DFT results

Formula  Symmetry  Case  Theory  Result  experiment
LaMg$_{2}$N$_{4}$Nb  P3$_{1}$21  -  DD-RSH-CAM with spin-orbit coupling  calculated energy gap 3.79 eV  -
rock salt LuTe  Fm$\bar{3}$m  -  r2SCAN  mean atomic volume 27.3 Å^3/atom  volume = 26.48 Å³/atom (diffraction)
Al$_{2}$Ta$_{3}$  Cmmm  compare: mixture  LDA against the same mixture relaxed again  ΔE$_{LDA}$ vs. competing-phase mixture 35 meV per atom  -
CdPb$_{2}$S$_{3}$  P$\bar{3}$m1  carriers: both  HSE06  effective mass m* of electrons along the axis of smallest mass from the HSE06 hybrid functional 0.25 m₀; maximum eigenvalue of the electron effective mass tensor at the HSE06 level 0.35 m₀; assured electron DOS mass m$_{de}$ calculated with the HSE06 hybrid functional 0.24 m₀; N$_{v}$*K* (electrons, HSE06) 4.2; assured electron Fermi-surface complexity factor N$_{v}$*K* at the HSE06 level 1; smallest HSE06 direct gap between the first and second conduction bands near the band edge 1.48 eV  -
Hg3Zn5Se8  P-4  -  HSE06  calculated energy gap 1.33 eV  -
B$_{6}$GaO$_{18}$Sr$_{6}$Y  R$\bar{3}$  -  r²SCAN with the gap of HSE06, with independent particles  extinction coefficient k of the film at 193 nm 0.00; film RI at 193 nm 1.96  -
Al$_{3}$Ca  Pm$\bar{3}$m  -  r2SCAN  mass per unit volume 2.57 g/cm^3; energy relative to competing phases 127 meV per atom; atomization energy per atom 3.37 eV/atom; electronic DOS g(E$_{F}$) 0.27 per eV per atom  -
PtSi$_{2}$  Pa$\bar{3}$  -  r2SCAN  mass per unit volume 8.21 g/cm^3; energy relative to competing phases 202 meV per atom; atomization energy per atom 5.25 eV/atom; electronic DOS g(E$_{F}$) 0.52 per eV per atom  -